Simulation summary

r²SCAN+U gives LaCrO4 (I41/amd, no. 141) an average on-site IFC (La) of 189 N/m, an average on-site IFC (Cr) of 726 N/m and an average on-site IFC (O) of 217 N/m.
r²SCAN+rVV10 and r²SCAN predicts that ordered Sn0.5Ge0.5S (Pmn21, no. 31) has an effective LO phonon energy ħω_LO of 34 meV.
r2SCAN gives Ba3Lu4O9 (R3, no. 146) a dω_max/dP of 7.7 cm-1/GPa, a mode Grüneisen parameter γ(ω_max) of 1.36, a lowest mode gamma of vibrations at 50 cm-1 or higher of 0.5 and a B of 120 GPa.
r2SCAN predicts that BiScO3 (R3c) has a volume per atom of 13.8 Å3/atom. Experimentally, BiScO3 (C2) has a volume of 13.73 Å³/atom (diffraction).
r²SCAN+rVV10 gives Ac2GeCl2 (P-3m1, no. 164) an average on-site IFC (Ac) of 93 N/m, an average on-site IFC (Ge) of 85 N/m and an average on-site IFC (Cl) of 55 N/m.
r²SCAN+rVV10 and r²SCAN predicts that BiGaS3 (Ama2, no. 40) has a position of the strongest infrared absorption band of 153 1/cm, an infrared intensity IIR of the strongest IR-active phonon of 611 km/mol, a total infrared intensity of 2172 km/mol and a highest polar LO phonon frequency of 399 1/cm.
r²SCAN + spin-orbit coupling predicts that SrSnSe2 (Cm, no. 8) (remark: The undoped crystal's own electrons and holes change the coefficient by 10 μV/K or more up to 10¹⁸ per cm³ at 600 K and up to 10¹⁹ at 900 K, and the second set's often at heavier doping and lower temperature too. Those values hang on the gap, and on giving electrons and holes the same relaxation time. r2SCAN usually makes a gap too narrow. HSE06 gives these bands a gap of 0.62 eV) has a relaxation-time-normalized electrical conductivity of the undoped crystal at 300 K of 8.5e-05 ×10¹⁸ per Ω m s, a relaxation-time-normalized electrical conductivity of the undoped crystal at 600 K of 0.030 ×10¹⁸ per Ω m s and a relaxation-time-normalized electrical conductivity of the undoped crystal at 900 K of 0.28 ×10¹⁸ per Ω m s.
PBEsol + spin-orbit coupling predicts that Pt2Te (P63/mmc, no. 194) has a room-temperature resistivity of 18.0 uOhm cm.